First-principles data

Task: estimate the PBE result for cubic Ga1 Se8 W4 (F$\bar{4}$3m).
Answer: volume 20.9 Å³ per atom

Task: estimate the LAK result for monoclinic Ir3 Se1 Te5 (Cm) ((010) plane strained biaxially by +1.6%).
Answer: calculated band gap 0.00 eV

Q: What does HSE06@PBE give for Mo4S3Se4Te (Pm) (+1% uniaxial strain along [010], other dimensions held)?
A: The calculated band gap is 1.00 eV.

Task: estimate the r2SCAN result for a sheet of GeBiInTe4.
Answer: calculated band gap 0.20 eV

Q: What does r2SCAN give for tetragonal Al1 As2 Ga2 N1 (I$\bar{4}$m2)?
A: The calculated smallest direct gap is 0.366 eV.

Q: What does GW (G0W0 from PBE) give for trigonal Al1 B1 N2 (P3m1)?
A: The calculated band gap is 5.57 eV.

Task: estimate the PBE result for tetragonal Cl1 I1 O2 Rb6 (P4/mmm).
Answer: volume 35.1 Å³ per atom

Task: estimate the r2SCAN result for orthorhombic O5 Sn1 W1 (Pmc2$_{1}$) (-1% [001] uniaxial strain) (remark: without LO-TO splitting).
Answer: top optical phonon 1037 cm⁻¹

Task: estimate the LDA result for hexagonal Br1 Cl2 K3 (P$\bar{6}$m2) (P$\bar{6}$m2 site ordering, fraction of unlike pairs = 19%) (remark: doubtful: it includes the strain energy of another functional's geometry).
Answer: energy of formation -2.17 eV per atom

Q: What does GFN1-xTB (tight binding) give for Co3Ni2Si10 (Immm) (-3% biaxial strain in the (100) plane)?
A: The volume is 13.7 Å³ per atom.

Task: estimate the MACE-MPA-0 (machine-learned potential) result for CoNi3Si8 (Cmmm) (+2% biaxial strain in the (001) plane).
Answer: volume 13.5 Å³ per atom

Task: estimate the PBE result for BaLaGaO4 (I4mm) (-3% uniaxial strain along [001]).
Answer: static permittivity 85.1

Q: What does PBEsol give for zinc-blende mercury telluride?
A: The shear modulus (Hill average) is 13.92 GPa, the Young's modulus (Hill average) is 37.59 GPa, the elastic constant C11 is 52.23 GPa, the elastic constant C12 is 36.74 GPa, the elastic constant C44 is 20.59 GPa and the Poisson's ratio (Hill average) is 0.350.
In the lab, it shows a shear modulus of 14.7 GPa, a Young's modulus of 39.4 GPa (290 K, Hill average from single-crystal stiffnesses), a C11 of 54.8 GPa (zincblende, 290 K), a C12 of 38.1 GPa (zincblende, 290 K), a C44 of 21.2 GPa (cubic) and a Poisson's ratio of 0.35 (290 K, Hill average from single-crystal stiffnesses).

Task: estimate the rev-vdW-DF2 result for monoclinic HfCl$_{3}$ (hafnium trichloride) (C2/m).
Answer: shortest distance from Hf to another atom 2.457 Å

Task: estimate the PBEsol result for InGa4N5 (I-4m2).
Answer: calculated band gap 0.99 eV
As measured, In0.20Ga0.80N (alloy, P63mc) has a band gap of 2.4 eV (film, 298 K, n-type, corrected for Fermi energy using interpolated electron mass, resonant Raman scattering).

Task: estimate the PBE+D3(BJ) result for trigonal S6 Sn2 Zr1 (P$\bar{3}$m1) (remark: without LO-TO splitting).
Answer: top optical phonon 355 cm⁻¹

Task: estimate the PBE+U result for orthorhombic Cr4 O9 Sc2 (Pbam).
Answer: energy of formation -2.66 eV per atom

Task: estimate the r2SCAN result for orthorhombic Ge2 Ti1 W1 (Pmm2) (-2.25% [001] uniaxial strain).
Answer: longest distance from W to its first shell of neighbours 3.153 Å and mean transverse strain 0.694 %

Q: What does r2SCAN give for Pd6Ge2Si (P-62m) (P-62m order with 50% unlike pairs)?
A: The calculated band gap is 0.00 eV.

Q: What does optB86b-vdW give for trigonal S4 Sn1 Ti1 (P$\bar{3}$m1)?
A: The mean electron mass is 0.69 electron masses.

Q: What does SevenNet-0 (machine-learned potential) give for Au5Ag6Al3 (P3m1)?
A: The volume is 17.7 Å³ per atom.

Task: estimate the HSEsol result for trigonal ordered Cd$_{0.5}$Zn$_{0.5}$O (P3m1) ((0001) biaxial strain, ε$_{∥}$ = +1.5%, ε$_{⊥}$ = 0).
Answer: calculated smallest direct gap 1.324 eV

Task: estimate the PBEsol result for rhombohedral Bi1 Ga1 S3 (R3c) (at p = 0.5 GPa) (remark: doubtful).
Answer: mean electron mass 0.93 electron masses

Task: estimate the PBEsol result for trigonal Mo1 N2 Ta1 (P$\bar{3}$m1) (using the VMoN$_{2}$ cell parameters).
Answer: density of states within about 0.2 eV of the Fermi level 0.333 states/eV per atom and mean Fermi velocity 6.972 10⁵ m/s

Q: What does RPBE give for MnCoTe2 (P-3m1)?
A: The density of states within about 0.2 eV of the Fermi level is 0.427 states/eV per atom, the mean Fermi velocity is 4.913 10⁵ m/s, the spin polarisation near the Fermi level is 45.59 % and the largest spin moment on one atom is 4.243 μB.

Q: What does PBE give for beta-gallium nitride ((001) plane strained biaxially by +2.4%)?
A: The calculated band gap is 1.50 eV.
Experimentally, unstrained GaN (zincblende, F-43m) has a band gap of 3.3 eV (low temperature).

Task: estimate the r2SCAN result for orthorhombic O6 Si2 Ti1 (C222).
Answer: energy of formation -3.06 eV per atom

Task: estimate the PBEsol result for tetragonal Cd2 F6 K1 Rb1 (P4/mmm).
Answer: mean electron mass 0.43 electron masses

Task: estimate the EAM (force field) result for orthorhombic Ta2 W1 (Fmmm).
Answer: volume 17.2 Å³ per atom

Task: estimate the LDA result for orthorhombic PbO (lead(II) oxide) (Pmn2$_{1}$) (using the SnO cell parameters).
Answer: lowest optical phonon at the zone centre (negative if imaginary) 67.08 cm⁻¹

Q: What does MACE-MPA-0 (machine-learned potential) give for trigonal Co1 Pb2 Se2 Te1 (P3m1)?
A: The energy of formation is -0.25 eV per atom.

Task: estimate the PBE result for monoclinic SiO$_{2}$ (silica) (Cc).
Answer: lattice constant a 5.116 Å, lattice constant b 8.799 Å, lattice constant c 8.429 Å, density 2.104 g/cm³, mean distance to the nearest neighbour 1.621 Å and β of the conventional cell 91.36 °
In the lab, it shows a = 18.49, b = 4.991 Å (single crystal, single-crystal X-ray diffraction, on the paper's own axes) and a density of 2.26 g/cm³ (low tridymite (monoclinic)).